DFT results

- beta-Mg2P2O7 in C2/m: HSE06 theoretical E_g (direct) 7.80 eV
- K2Li3TlO4 in P-1, temperature: 300: Boltzmann equation in r2SCAN average κ_L at 300 K (BTE, r2SCAN) 1.21 W m⁻¹ K⁻¹, κ_lat along the lowest-conductivity axis (T = 300 K, BTE, r²SCAN) 0.97 W m⁻¹ K⁻¹, anisotropy factor κ_lat(max)/κ_lat(min) at T = 300 K from the BTE with the r2SCAN meta-GGA 1.44, mean phonon Γ/ω (r2SCAN, 300 K) 7.1 %, proportion of the phonon thermal conductivity due to interband tunnelling at 300 K in r2SCAN 36 %
- CsCl-type CsF in Pm-3m: r2SCAN V/N 24.0 Å³/atom [experiment: CsF (Fm-3m): volume 27.11 Å³/atom (diffraction)]
- ScGeB in I41md: r2SCAN enthalpy of formation -0.49 eV atom⁻¹
- KSn2I5 in I4/mcm: the Wannier-Mott model (on r2SCAN's masses and permittivity) Wannier exciton Bohr radius a_X 11.0 angstrom, Wannier-Mott exciton binding energy 0.110 eV
- TlAlTiO4 in Imm2: HSE06 theoretical band gap E_g 4.55 eV
- PbC4O4 in C2/m: r2SCAN ion-clamped dielectric constant 4.27
- LiCaSb in Pnma: r2SCAN density ρ 3.80 g cm⁻³, decomposition energy (negative if stable) -85 meV atom⁻¹, cohesive energy (E_coh) 3.18 eV atom⁻¹